Simulation summary

cubic N4VZr3 (space group Pm-3m) was studied in PBE, where its calculated band gap equals 0.00 eV. Within r²SCAN, tetragonal Cu2LaSn2 (space group P4/nmm) (+4.5% strain along the [001] axis, no transverse cell relaxation) is found to have an average nearest-neighbour interatomic distance of 2.806 Å, a distance from lanthanum to the closest atom in its first coordination shell of 3.414 Å and a longest La bond length in the first coordination shell of 3.676 Å. Measurements on CHf (Fm-3m) find a density of 12.6 g/cm³ (theoretical density). Within r²SCAN, zinc-blende CHf is found to have a theoretical density of 9.996 g/cc, an average nearest-neighbour interatomic distance of 2.174 Å, a cell parameter a of 5.021 Å and an average distance from the Hf site to its 4 nearest neighbors of 2.174 Å. Experiment gives O5Ta2 (phase not stated) a band gap of 3.85 eV (crystalline). orthorhombic O5Ta2 (space group Pbam) was studied in HSE06@PBE, where its calculated band gap equals 4.83 eV. In5GaNAs5 (space group Cm) (+1.5% uniaxial strain along [001]) was studied in PBEsol, where its elastic strain energy equals 0.966 meV atom⁻¹ and its uniaxial normal stress (compression negative) equals 0.881 GPa. Within MACE-MPA-0 (machine-learned potential), monoclinic HfSb6Sr (space group Cm) (at a pressure of 3 GPa) is found to have an average volume per atom of 26.9 A^3/atom. trigonal AlN3ScY (space group P3m1) (uniaxial strain ε = +2.4% along [1-100]) was studied in PET-OMAD-S (machine-learned potential), where its average volume per atom equals 11.3 A^3/atom. monoclinic Mo5N8W3 (space group Pm) was studied in PET-OMat-S (machine-learned potential), where its average volume per atom equals 10.1 A^3/atom. tetragonal F2NbTe (space group P4/mmm) (+3.6% biaxial strain parallel to (001), zero out-of-plane strain) was studied in PBEsol, where its density of states N(E) averaged over approximately EF ± 0.2 eV equals 0.646 states/eV per atom, its average vF equals 4.178 10⁵ m/s, its elastic strain energy equals 36.78 meV atom⁻¹ and its mean in-plane normal stress in the tension-positive convention equals 6.944 GPa. rhombohedral GeSi11 (space group R3) was studied in r²SCAN, where its average volume per atom equals 20.3 A^3/atom. Within PET-OMat-S (machine-learned potential), Zn2SSe (space group Cm) (+1.8% shear strain between [001] and [010]) is found to have an elastic strain energy of 0.601 meV atom⁻¹ and a σ_shear of 0.499 GPa. trigonal GeHfO4 (space group P321) (at a pressure of 0.5 GPa) was studied in PBEsol (remark: doubtful), where its directional harmonic mean hole mass ⟨1/mh*⟩⁻¹ equals 3.525 mₑ. Within PET-OMat-S (machine-learned potential), tetragonal IrScSi3 (space group I4mm) is found to have an average volume per atom of 16.4 A^3/atom. cubic CsK (space group Pm-3m) (-3% biaxial strain parallel to (001), zero out-of-plane strain) was studied in r²SCAN, where its density of states N(E) averaged over approximately EF ± 0.2 eV equals 0.919 states/eV per atom, its average vF equals 4.719 10⁵ m/s, its elastic strain energy equals 3.197 meV atom⁻¹ and its mean in-plane normal stress in the tension-positive convention equals -0.161 GPa. Within SevenNet-l3i5 (machine-learned potential), tetragonal Cu2GaZn (space group P4/mmm) (in the NiCu2Zn lattice) is found to have a lowest optical-branch frequency at the BZ center (negative for an imaginary mode) of 137.6 cm⁻¹. Within PBE, a 2D form of PtS2 (remark: without LO-TO splitting) is found to have a highest phonon wavenumber at q = 0 (without LO–TO splitting) of 323 cm⁻¹. tetragonal O2Se (space group P41212) was studied in PBE0@PBE, where its calculated band gap equals 4.10 eV. cubic CrS2 (space group Fd-3m) (-3% equibiaxial strain in (001)) was studied in PBEsol, where its theoretical density equals 3.972 g/cc, its average nearest-neighbour interatomic distance equals 2.300 Å, its distance from sulfur to the closest atom in its first coordination shell equals 2.300 Å, its longest S bond length in the first coordination shell equals 2.324 Å and its lattice strain Δd/d0 of the (001) planes equals 2.661 %. Within vdW-DF-cx, triclinic CuMnO2 (space group P-1) is found to have a CBM effective mass of 0.86 mₑ. orthorhombic O4PTa (space group Cmmm) was studied in MACE-MPA-0 (machine-learned potential) (remark: without LO-TO splitting), where its highest phonon wavenumber at q = 0 (without LO–TO splitting) equals 595 cm⁻¹. tetragonal CdMgSe4Zn2 (space group P-42m) (+0.8% equibiaxial strain in (110)) was studied in PBE (remark: doubtful), where its orientationally averaged electronic relative permittivity εr,∞ equals 6.705 and its n_avg (long-wavelength limit, mean over directions) equals 2.589. Within PBEsol, monoclinic GaInN4ScY (space group P2/m) (uniaxial strain ε = -0.8% along [100]) is found to have a cell parameter a of 5.599 Å, a lattice constant b of 3.213 Å, a unit-cell edge length c of 5.666 Å, a theoretical density of 6.475 g/cc, an average nearest-neighbour interatomic distance of 2.212 Å and a distance from indium to the closest atom in its first coordination shell of 2.229 Å. ScNbGe2 (space group Pmn21) (-0.75% biaxial strain in the (100) plane) was studied in PBE, where its cell parameter a equals 3.826 Å, its lattice constant b equals 7.015 Å, its unit-cell edge length c equals 5.252 Å, its theoretical density equals 6.669 g/cc, its average nearest-neighbour interatomic distance equals 2.634 Å and its distance from scandium to the closest atom in its first coordination shell equals 2.677 Å. monoclinic PtSe4Sn (space group C2/m) (-1.2% equibiaxial strain in (100)) was studied in PBE+D3(BJ), where its elastic strain energy equals 2.263 meV atom⁻¹ and its mean in-plane normal stress in the tension-positive convention equals -1.397 GPa. Within r²SCAN, rhombohedral Mg4Se3Te (space group R3m) is found to have a directional harmonic mean hole mass ⟨1/mh*⟩⁻¹ of 0.540 mₑ. Within r²SCAN, NiAs2O4 (space group P42/mbc) is found to have a largest single-site spin moment (m_max) of 1.680 Bohr magnetons. Within PBE+D3, trigonal Te (space group P3221) (at 1.5 GPa) is found to have a lowest optical-branch frequency at the BZ center (negative for an imaginary mode) of 82.26 cm⁻¹. monoclinic GeO8Si3 (space group C2/m) (+2% biaxial strain parallel to (010), zero out-of-plane strain) was studied in GLLB-SC, where its calculated Eg (direct) equals 6.096 eV. orthorhombic AgRu (space group Cmmm) (at a pressure of 3 GPa) was studied in PBEsol, where its average volume per atom equals 14.9 A^3/atom. When MnSb (P63/mmc) is measured, a = 4.157, c = 5.765 Å (diffraction) and the density is 6.9 g/cm³ (hexagonal, 298 K). Within PBE, NiAs-type MnSb (space group P63/mmc) is found to have a cell parameter a of 4.076 Å, a unit-cell edge length c of 5.585 Å, a theoretical density of 7.302 g/cc and an average nearest-neighbour interatomic distance of 2.736 Å. tetragonal Al2LaO6Y (space group P4/mmm) was studied in LAK, where its average volume per atom equals 10.6 A^3/atom. Within r²SCAN, tetragonal Ba2O6PbZr (space group P4/mmm) (+0.5% equibiaxial strain in (110)) is found to have a calculated Eg (direct) of 1.855 eV.